B2 LuAu in Pm-3m by r2SCAN -> cell volume per atom 21.6 Å³ per atom [expt.: volume = 21.35 Å³/atom (diffraction)]
IrP2 in P2_1/c by PBE -> cell volume per atom 15.5 Å³ per atom
Al3GaZn2O8 in R-3m by PBEsol -> cell volume per atom 9.7 Å³ per atom
W3NbS8 in P-6m2 by GFN1-xTB (tight binding) -> cell volume per atom 16.9 Å³ per atom
Cd2SSe in I2_12_12_1, -2% (001) biaxial strain by r2SCAN -> cell volume per atom 26.8 Å³ per atom
ThGa2 in P6/mmm, +1.5% biaxial strain in the (0001) plane by PBEsol -> cell volume per atom 21.9 Å³ per atom [expt.: unstrained ThGa2 (P6/mmm): volume = 22.17 Å³/atom (diffraction)]
VTaLi2O6 in R3 by PBE -> cell volume per atom 10.8 Å³ per atom
ZrSrSi2 in Amm2, -0.5% (001) biaxial strain by PET-OMat-S (machine-learned potential) -> cell volume per atom 22.9 Å³ per atom
AlBAs2 in R3m, +3% uniaxial strain along [0001] by PET-OMAD-S (machine-learned potential) -> cell volume per atom 18.5 Å³ per atom
MoSeTe in P3m1, -1.5% (0001) biaxial strain by PBE+D3(BJ) -> cell volume per atom 21.3 Å³ per atom
CsCl-type AlFe, +2% (001) biaxial strain by CHGNet 0.3.0 (machine-learned potential) -> cell volume per atom 12.0 Å³ per atom [expt.: unstrained AlFe (Pm-3m): volume = 12.32 Å³/atom (diffraction)]
39R-SiC by GFN1-xTB (tight binding) -> cell volume per atom 11.3 Å³ per atom [expt.: SiC (P3m1): volume = 10.34 Å³/atom (diffraction)]
AlGa2InO6 in Cm by SevenNet-0 (machine-learned potential) -> cell volume per atom 11.6 Å³ per atom
RuCo2NiSi8 in R3m by PBE -> cell volume per atom 13.5 Å³ per atom
Cu2Se in Pn-3m by PBEsol+D3 -> cell volume per atom 22.4 Å³ per atom [expt.: Cu2Se (F-43m): volume = 16.60 Å³/atom (diffraction)]
Al2Pt in I4/mmm by r2SCAN -> cell volume per atom 15.0 Å³ per atom [expt.: Al2Pt (Fm-3m): volume = 17.20 Å³/atom (diffraction)]